trigonal B2NP [P3m1] (+3% biaxial strain in the (10-10) plane) was studied in N12, where its energy difference ΔE with respect to the unstrained lattice equals 25.73 meV atom⁻¹ and its average in-plane normal stress (+ tensile, − compressive) equals 15.63 GPa. Within r²SCAN, Sr2Ca2As2S [I4/mmm] is found to have a directionally averaged hole effective mass (harmonic mean) of 0.451 m_0. hexagonal MnCoGe [P63/mmc] (+1.6% biaxial strain in the (10-10) plane) was studied in LDA, where its magnetization M equals 1.07 μ_B/atom. When MnCoGe (hexagonal Ni2In-type, P63/mmc) is measured, the saturation moment per atom is 0.9267 μB (literature measurement). Mg2CdZn3O6 [P3m1] (-1.6% biaxial strain in the (10-10) plane) was studied in PBEsol, where its energy difference ΔE with respect to the unstrained lattice equals 4.948 meV atom⁻¹ and its average in-plane normal stress (+ tensile, − compressive) equals -5.016 GPa. hexagonal Mg2RuIn [P63/mmc] was studied in MACE-MPA-0 (machine-learned potential), where its compression modulus equals 71 GPa. VRh3 [R-3m] was studied in HSE06, where its calculated band-gap energy equals 0.00 eV. Within OFR2, HfFe5 [F-43m] is found to have a DOS within ~0.2 eV of EF of 0.592 states/eV per atom, a spin polarization near the Fermi level of -14.52 % and a maximum site-projected spin moment of 2.946 μ_B. Mg2Si [Fm-3m] (+2.4% uniaxial strain along [001]) was studied in WC (remark: without LO-TO splitting), where its maximum zone-center phonon frequency (no LO-TO splitting) equals 271 cm^-1. As measured, unstrained Mg2Si (Fm-3m) has a highest zone-centre phonon of 267 cm⁻¹ (at 300 K).